Computed values

Formula & Space group & System & experiment & Functional & Remark & Result \\
\hline
CdRbCl$_{3}$ & P6$_{3}$/mmc & - & CdRbCl3 (Pnma): volume = 26.90 Å³/atom (diffraction) & r2SCAN+SOC & - & mean atomic volume 29.1 Å³/atom \\
tetra-auricupride (CuAu) & - & - & - & N12 & - & electronic density of states near the Fermi level (within about 0.2 eV) 0.281 states/eV per atom; mean Fermi speed 9.831 10⁵ m/s \\
TiPd2 & I4/mmm & -3% uniaxial strain along [001] & - & hybrid DFT (HSE06) & - & mean atomic volume 15.0 Å³/atom \\
LiGdPtGe2 & I-4m2 & - & - & AM05+U & - & electronic density of states near the Fermi level (within about 0.2 eV) 0.358 states/eV per atom; degree of spin polarisation around E$_{F}$ -12.76 %; largest atomic spin magnetic moment 6.930 μB \\
CsN$_{3}$ & P4/mmm & - & - & hybrid DFT (HSE06) & - & theoretical VBM–CBM gap 4.93 eV \\
TiHf$_{2}$Te$_{6}$ & P-3m1 & - & - & BEEF-vdW & - & E$_{f}$ -0.75 eV atom⁻¹ \\
AuPdBa$_{2}$P$_{2}$ & P-6m2 & P = 2 GPa & - & DFT (PBEsol) & - & relative change in volume ΔV/V$_{0}$ -2.640 % \\
CaAl2Te4 & P4/nbm & - & - & DFT (PBEsol) & - & mean atomic volume 30.3 Å³/atom \\
TiNb & Pm-3m & - & - & PET-OMAD-S (machine-learned potential) & - & mean atomic volume 16.8 Å³/atom \\
Nb$_{3}$HfSe$_{6}$ & R-3 & - & - & DFT (PBEsol) & - & K$_{0}$ 56 GPa \\
HgCd$_{2}$Mg$_{2}$Te$_{5}$ & R3m & - & - & hybrid DFT (HSE06) & without LO-TO splitting & highest-frequency Γ mode without LO–TO splitting 273 cm⁻¹ \\
Ta$_{2}$TiBaO$_{8}$ & C2/m & lattice parameters set to BaTiV$_{2}$O$_{8}$ values & - & MS0 & - & theoretical minimum direct band gap 3.754 eV \\